Nb5VN6 [P-6m2, hexagonal] by WC → density of states within about 0.4 eV of the Fermi level 0.279 states/eV per atom
wurtzite GaN [P63mc], +3% biaxial strain in the (11-20) plane, other dimensions held by PET-MAD-S 1.6 (machine-learned potential) → lowest optical phonon at the zone centre (negative if imaginary) 140.7 cm⁻¹
Cd5HgS6 [P3m1] by GLLB-SC → hole mass (harmonic mean over directions) 0.417 m_e
ordered Mg0.125Zn0.875S0.75Se0.25 [P3m1, trigonal] by r2SCAN meta-GGA → lattice constant a 3.880 Å, lattice constant c 25.39 Å, density 4.175 g/cm³, mean distance to the nearest neighbour 2.353 Å, shortest distance from Zn to its first shell of neighbours 2.326 Å, longest distance from Zn to its first shell of neighbours 2.452 Å
NbAlPb2O6 [P4/mmm, tetragonal], (001) plane strained biaxially by +2%, remaining dimensions unchanged by DFT (PBE) → mean distance to the nearest neighbour 2.129 Å, shortest distance from Al to its first shell of neighbours 1.952 Å, longest distance from Al to its first shell of neighbours 2.032 Å
wurtzite CdSe [P63mc], +1% uniaxial strain along [0001] by DFT (PBEsol) → volume 28.1 Å³/atom; vs experimental value: unstrained CdSe (P63mc): volume 28.05 Å³/atom (diffraction)
Cd2SeTe [P3m1] by DFT (PBE) → volume 33.1 Å³/atom
L12 AuPd3 [Pm-3m, cubic], +1% biaxial strain parallel to (110) by DFT (PBEsol) → lowest optical phonon at the zone centre (negative if imaginary) 122.7 cm⁻¹
ordered Mg0.5Cd0.5SnO2 [Pm, monoclinic] by MACE-MPA-0 (machine-learned potential) → volume 16.5 Å³/atom
Al2TaNbO8 [Cm], +1.2% biaxial strain in the (010) plane by DFT (PBE) → energy relative to the unstrained cell 3.505 meV/atom, mean in-plane stress, positive in tension 3.960 GPa
Na5Cl4Br [R-3m] by HSE06 hybrid DFT → calculated band gap 5.58 eV
Mg2CaAs2 [P-3m1, trigonal], +0.8% biaxial strain parallel to (0001) by HSE06@PBE → calculated smallest direct gap 2.287 eV
zinc-blende InP [F-43m], +2% biaxial strain in the (001) plane by DFT (PBE) → volume 27.0 Å³/atom; vs experimental value: unstrained InP (F-43m): volume 25.41 Å³/atom (diffraction)
NiCoIrNb [Pmmm, orthorhombic] by DFT-LDA → net magnetic moment 0.09 μB/atom
titanium orthosilicate [Cc, monoclinic] by DFT (PBEsol) (remark: doubtful) → mean electron effective mass 3.62 m_e
cubic barium zirconium oxide, +1% biaxial strain parallel to (111) by DFT (PBE) → lattice constant a 4.247 Å, density 5.998 g/cm³, mean distance to the nearest neighbour 2.296 Å, shortest distance from O to its first shell of neighbours 2.123 Å, longest distance from O to its first shell of neighbours 2.123 Å, strain normal to the (111) plane -0.703 %; vs experimental value: unstrained BaZrO3 (Pm-3m): a = 4.19 Å, density 6.26 g/cm³ (pycnometry)
wadsleyite (dimagnesium silicate) [Imma, orthorhombic], [001] axis strained uniaxially by -0.5% by DFT (PBEsol) (remark: doubtful) → hole mass (harmonic mean over directions) 2.286 m_e
CaF2-type Ga2Pt, at the lattice parameters of AuGa2 by WC → calculated band gap 0.00 eV; vs experimental value: unstrained Ga2Pt (CaF2 type, Fm-3m): band gap 0 eV (a metal, no gap)
ordered Si0.5Ge0.5 [P-3m1, trigonal], [0001] axis strained uniaxially by -3% by DFT (PBEsol) → energy relative to the unstrained cell 10.70 meV/atom, uniaxial stress, positive in tension -5.289 GPa
perovskite sodium nickel trifluoride by r2SCAN meta-GGA → largest spin moment on one atom 1.740 μB; vs experimental value: ordered moment 2 μB (orthorhombic, for Ni, 4.2 K)
NaLiMg2F6 [Amm2], at 2.5 GPa by DFT-LDA → hole mass (harmonic mean over directions) 2.137 m_e
ordered Ge0.25Si0.75O2 [Cmmm, orthorhombic] by PBE0@PBE → calculated band gap 6.70 eV
sodium indate [P4mm, tetragonal] by DFT (PBEsol) → volume 14.3 Å³/atom
ScInCu2O4 [P-3m1, trigonal], at the lattice parameters of Cu2InAlO4 by DFT (PBE) → bulk modulus 191 GPa